Calculated properties

With HSE06 hybrid DFT, we obtain for K2NaLaF6 [I4/m] (+1.5% biaxial strain parallel to (001), zero out-of-plane strain) a mean distance to the nearest neighbour of 2.401 Å, a shortest distance from K to its first shell of neighbours of 2.793 Å and a longest distance from K to its first shell of neighbours of 2.793 Å.

With HSE06 hybrid DFT, we obtain for LuGaB$_2$O$_6$ [R$\bar{3}$] (+3% biaxial strain in the (0001) plane) a theoretical smallest direct gap of 6.614 eV.

Calculations on Pb$_2$KCuS$_2$F$_2$ [P$\bar{4}$m2] with TM (remark: doubtful: it includes the strain energy of another functional's geometry) yield a formation energy of -1.05 eV per atom.

Calculations on orthorhombic NiSi [Pnma] (+3.6% shear strain between [001] and [100]) with HSE06 hybrid DFT yield a theoretical band gap of 0.00 eV. In experiments on unstrained NiSi (Pnma), the band gap is 0 eV (a metal, no gap).

With r2SCAN meta-GGA, we obtain for tetragonal copper nitroprusside (FeCuC$_5$N$_6$O) a lattice constant a of 7.085 Å, a lattice constant c of 10.89 Å, a density of 1.697 g/cm³ and a mean distance to the nearest neighbour of 1.250 Å.

With HSE06 hybrid DFT, we obtain for LaIrFeB$_2$ [I$\bar{4}$m2] (on the lattice of ScIrFeB2) a density of states within about 0.2 eV of the Fermi level of 0.351 states/eV per atom.

With r2SCAN meta-GGA, we obtain for delta-TaN (at 7.5 GPa) a lattice constant a of 4.367 Å, a density of 15.55 g/cm³, a mean distance to the nearest neighbour of 2.183 Å, a shortest distance from N to its first shell of neighbours of 2.183 Å, a longest distance from N to its first shell of neighbours of 2.183 Å and a change in volume of -2.019 %. In experiments on TaN (NaCl type, Fm-3m) at ambient pressure, a = 4.344 Å. In experiments on TaN (δ, fcc, Fm-3m) at ambient pressure, the density is 15.6 g/cm³.

Calculations on PtCo$_2$CuAl$_4$ [R$\bar{3}$m] with PET-OMat-S (machine-learned potential) (remark: without LO-TO splitting) yield a highest zone-center phonon of 325 cm⁻¹.